How well do first-principles methods describe Na2PtH4 (I4/mmm)?

Volume
- calculated, DFT-LDA: 12.05 Å³/atom
- calculated, MACE-MPA-0 (machine-learned potential): 13.45 Å³/atom
- calculated, r2SCAN+rVV10: 12.44 Å³/atom
- calculated, r2SCANh: 12.82 Å³/atom
- calculated, r2SCAN meta-GGA: 12.84 Å³/atom
- calculated, SevenNet-0 (machine-learned potential): 13.27 Å³/atom
- calculated, DFT (PBE): 13.42 Å³/atom
- calculated, HSE06 hybrid DFT: 13.17 Å³/atom
- calculated, PBE0: 13.16 Å³/atom
- calculated, DFT (PBEsol): 12.78 Å³/atom
- calculated, PET-OMAD-S (machine-learned potential): 12.78 Å³/atom
- expt.: 13.49 Å³/atom (diffraction)

Lattice constant c
- calculated, DFT (PBEsol): 6.646 Å
- calculated, DFT (PBE): 6.726 Å
- expt.: 6.788 Å (powder diffraction)
- expt.: 6.8 Å (diffraction)

Lattice constant a
- calculated, DFT (PBE): 5.27 Å
- calculated, DFT (PBEsol): 5.189 Å
- expt.: 5.274 Å (powder diffraction)
- expt.: 5.27 Å (diffraction)